Simulation summary

MACE-MPA-0 (machine-learned potential) gives Cu2Sb-type MnGeAl in #129 a formation enthalpy of -0.05 eV atom⁻¹.
DFT-LDA gives CdHgSeTe in Pm a formation enthalpy of -0.31 eV atom⁻¹.
hybrid DFT (HSE06) predicts that stannite-type CuZn2InS4 has a V/N of 20.7 Å³ per atom.
PET-MAD-S 1.6 (machine-learned potential) predicts that ZrVPb in #139 has a bulk modulus of 105 GPa.
DFT (PBEsol) predicts that Ga3AlP2As2 in #160 has a softest optical mode frequency at q = 0 (negative if unstable) of 53.56 cm⁻¹.
PET-OMAD-S (machine-learned potential) gives Ga4Al2As3P3 in #156 a bulk modulus of 71 GPa.
DFT (PBEsol) predicts that TiRhIr2Al8 in P4/mmm has a bulk modulus of 124 GPa.
PET-OMAD-S (machine-learned potential) gives LaRu2B2 in I4/mmm a formation enthalpy of -0.39 eV atom⁻¹.
r2SCAN+D3(BJ) gives NiAs-type magnesium selenide a V/N of 20.0 Å³ per atom.
DFT (r2SCAN) predicts that magnesium indium selenide (MgIn2Se4) in #121 (remark: without LO-TO splitting) has a highest Γ-point phonon frequency of 284 cm⁻¹.
SevenNet-0 (machine-learned potential) predicts that CsRbYInO4 in P2/m has a bulk modulus of 78 GPa.
vdW-DF3-opt1 gives Ti6GaN in #148 a V/N of 14.8 Å³ per atom.
DFT (PBEsol) predicts that Cu2Au2Ag in #15 has a formation enthalpy of -0.01 eV atom⁻¹.
DFT (PBEsol) predicts that MgTiAuPd in F-43m has a V/N of 16.1 Å³ per atom.
DFT (r2SCAN) predicts that Na3Nb2BiO9 in P-3m1 has a formation enthalpy of -2.18 eV atom⁻¹.
hybrid DFT (HSE06) predicts that Pt3ZnGa2 in #123 has a density of states N(E) averaged over approximately E_F ± 0.2 eV of 0.232 states/eV per atom.
rVV10 predicts that ZrSn2Se6 in #148 (remark: without LO-TO splitting) has a highest Γ-point phonon frequency of 218 cm⁻¹.
GW (G0W0@HSE06) gives Pb2Hg4Se3S3 in #1 (+3% (001) biaxial strain, out-of-plane dimension fixed) a calculated bandgap energy of 2.19 eV.
PET-MAD-S 1.6 (machine-learned potential) predicts that CdS in P42/mnm has a V/N of 26.5 Å³ per atom. In experiments on CdS (F-43m), the volume is 24.81 Å³/atom (diffraction).
r2SCAN+D3(BJ)-ATM gives KNa2ZnH5 in #71 ((001) plane strained biaxially by -1.5%) an E_strained − E_unstrained of 1.396 meV per atom and a ⟨σ_∥⟩ (tension positive) of -1.219 GPa.
r2SCAN+D3(BJ)-ATM gives BaTiAs2O8 in C2/m a calculated bandgap energy of 3.05 eV.
PET-MAD-S 1.6 (machine-learned potential) gives Mg2PtPd in Cmmm a bulk modulus of 102 GPa.
hybrid DFT (HSE06) predicts that BaCaAg2As2 in P-3m1 has a calculated bandgap energy of 0.51 eV.
hybrid DFT (HSE06) predicts that Ca3Tl3SeS2Cl3 in #8 (+1% uniaxial deformation along [100]) has a calculated minimum direct energy gap of 3.541 eV.
DFT (PBEsol) gives NaH3N3C3O3Cl in #160 (-2.25% (0001) biaxial strain, out-of-plane dimension fixed) a softest optical mode frequency at q = 0 (negative if unstable) of 28.88 cm⁻¹, a mean high-frequency relative permittivity of 2.404, a polarization-averaged long-wavelength refractive index of 1.550 and an extraordinary minus ordinary refractive index of -0.261.
TPSS gives Ba4PbO5 in #79 ((001) plane strained biaxially by +3%) a calculated bandgap energy of 2.52 eV.
hybrid DFT (HSE06) gives InGaAl3P5 in #44 a calculated minimum direct energy gap of 2.282 eV.
hybrid DFT (HSE06) gives BeZnGe2As4 in I-4 (+2.25% shear strain between [100] and [001]) a calculated bandgap energy of 1.19 eV.
DFT (r2SCAN) predicts that ZnIn2ZrN4 in #82 (remark: without LO-TO splitting) has a highest Γ-point phonon frequency of 685 cm⁻¹.
HSE06+BSE predicts that CsRbCdZrO4 in #82 has an index of refraction at 589 nm (excitons included) of 1.944.
hybrid DFT (HSE06) predicts that BaMgBiBr in R-3m has a calculated bandgap energy of 1.68 eV.
PET-OMAD-S (machine-learned potential) gives SrRhSb in P63/mmc a C44 of 24.17 GPa, a Hill-averaged Poisson ratio of 0.354, a longitudinal acoustic velocity (polycrystalline average) of 3.732 km s⁻¹, a transverse elastic wave velocity in the polycrystal of 1.772 km s⁻¹ and a Debye characteristic temperature from elastic data of 200.6 K.